PBEsol+U run on alpha-cobalt sulfate, at 4.5 gigapascals finished: maximum spin magnetic moment on a single atom = 2.742 μ_B; vs lab value: CoSO4 (α, Cmcm) at ambient pressure: ordered moment 3.3 μB (for Co, 4.2 K)
PBEsol run on SnCdSSe, isolated sheet, under an in-plane biaxial strain of -0.8% finished: average distance from each atom to its closest neighbor = 2.562 angstrom, thickness between the outermost atoms = 2.728 angstrom, shortest center-to-vertex distance in the Cd coordination polyhedron = 2.496 angstrom, maximum first-shell bond length around cadmium = 2.598 angstrom
PBEsol run on ilmenite-type calcium stannate, ε_[0001] = +1%, uniaxial finished: mean transverse strain ε_trans = -0.214 %
HSE06 run on zinc-blende Si0.5Ge0.5 [#216] finished: calculated Eg^dir = 2.180 eV
r²SCAN run on ordered Nb0.5Ta0.5Si [#25], at 2.5 gigapascals finished: average volume per atom = 15.4 Å^3/atom
r²SCAN run on PbHfO3 (lead hafnate) [#38], (100) plane strained biaxially by -1.2% finished: conduction-band effective mass = 0.33 m_0
HSE06@PBE run on NaLaZr2O6 [#121] finished: calculated Eg^dir = 5.728 eV
PBE+D3(BJ) run on ZnS (zinc sulfide) [#156] finished: calculated Eg^dir = 2.012 eV; vs lab value: ZnS (zincblende, F-43m): band gap 3.85 eV (19 K, measured value quoted from literature)